First-principles data

c-Zr3N4 in I-43d by r2SCAN meta-GGA → E_f -1.7 eV per atom
TaReO6 in C2/m by r2SCAN+rVV10 → E_f -2.3 eV per atom
thorite (thorium silicate) by r2SCAN meta-GGA → E_f -3.6 eV per atom; vs measured: formation enthalpy = -2144 kJ/mol (powder, 298 K, oxide melt solution calorimetry)
tetragonal Al1 Ge1 K1 in #129 by r2SCAN meta-GGA → E_f -0.3 eV per atom
rhombohedral Na1 S4 Ti2 in #160 by vdW-DF-cx → E_f -1.4 eV per atom
tetragonal Os1 Ta2 in #139 by r2SCAN meta-GGA → E_f -0.3 eV per atom
orthorhombic Cu3 Li1 Se4 Sr2 in #26 by r2SCAN+rVV10 → E_f -1.2 eV per atom
cubic Au2 Na1 in #227 by r2SCAN meta-GGA → E_f -0.4 eV per atom